{"compound": "NaNpF6", "space_group": "Fm-3m, cubic", "method": "r²SCAN", "calculated E_gap [eV]": 1.30}
{"compound": "manganese selenide", "space_group": "R-3m, rhombohedral", "method": "HSE", "calculated minimum direct band gap [eV]": 2.81, "experiment": "MnSe (F-43m): band gap 3.4 eV (film)"}
{"compound": "HfPdGa2", "space_group": "P4/mmm, tetragonal", "method": "r²SCAN", "bare intraband plasma frequency ħω_p [eV]": 5.84, "lowest principal unscreened plasma frequency [eV]": 5.33, "position of the lowest plasmon resonance [eV]": 15.02, "plasmonic FOM (−Re ε/Im ε) at 633 nm": 0.10, "solar absorptance αs (opaque) [%]": 41, "VLT (10 nm film) [%]": 28}
{"compound": "Ni2CuBi4", "space_group": "Cmcm", "method": "r2SCAN+rVV10", "single-crystal elastic constant C44 [GPa]": 5.8, "single-crystal elastic constant C55 [GPa]": 10.3, "single-crystal elastic constant C66 [GPa]": 0.2}
{"compound": "Zr2Ni3AgAl2", "space_group": "P3m1, trigonal", "method": "r²SCAN", "Bader partial charge averaged over Zr sites [e]": 1.63, "Bader partial charge averaged over Ni sites [e]": -1.63, "Bader partial charge averaged over Ag sites [e]": -1.27, "Bader partial charge averaged over Al sites [e]": 1.44}
{"compound": "Na4U3ZrN8", "space_group": "R-3m, rhombohedral", "method": "r²SCAN", "mean atomic volume [Å³ per atom]": 14.5}
{"compound": "Tb5Tl3", "space_group": "P6_3/mcm, hexagonal", "method": "r²SCAN", "interband ε2 averaged over 800–2500 nm": 27}
{"compound": "Li2CrO2F", "space_group": "P-3m1, trigonal", "method": "r2SCAN+U", "EFG Vzz (Li) [×10²¹ V/m²]": 0.032, "EFG asymmetry (Li)": 0.36, "modulus of the lithium nuclear quadrupole coupling e²Qq/h [MHz]": 0.031, "max. NQR freq. (Li) [MHz]": 0.016, "EFG Vzz (Cr) [×10²¹ V/m²]": -0.28, "EFG asymmetry (Cr)": 0.15}